First-principles data

At the HSEsol level, triclinic LaTiSbO6 (P-1) shows a volume of 13.2 Å³ per atom.

According to r2SCAN+rVV10, trigonal Sr7Mg4Cd13As16 (P-3m1) has a volume of 25.0 Å³ per atom.

At the DFT (r2SCAN) level, trigonal Ta5Au4C3 (P-3m1) shows a volume of 14.8 Å³ per atom.

According to r2SCAN+rVV10, (COS)2(CO2)9 (P-1) has a volume of 15.0 Å³ per atom.

In the lab, Al2O3 (C2/m) shows a volume of 9.37 Å³/atom (diffraction). At the DFT (r2SCAN) level, theta-Al2O3 (C2/m) shows a volume of 9.3 Å³ per atom.

According to DFT (r2SCAN), tetragonal Zr4TaN5 (I4/mmm) has a volume of 11.8 Å³ per atom.

At the DFT (r2SCAN) level, ZrNb3In10 (Amm2) shows a volume of 22.1 Å³ per atom.

According to DFT (PBEsol), Ti2TaNbC4 (I-4m2) has a volume of 10.5 Å³ per atom.

According to DFT (r2SCAN), monoclinic PdZr2S4 (C2/m) has a volume of 21.1 Å³ per atom.

According to DFT (r2SCAN), Co21Ga2B6 (Fm-3m) has a volume of 9.7 Å³ per atom.

According to DFT (r2SCAN), CuPdVO6 (P42nm) has a volume of 9.9 Å³ per atom.

Experiment gives ZrCl4 (P2/c) a volume of 27.82 Å³/atom (diffraction). According to r2SCAN+rVV10, ZrCl4 (P21212) has a volume of 26.8 Å³ per atom.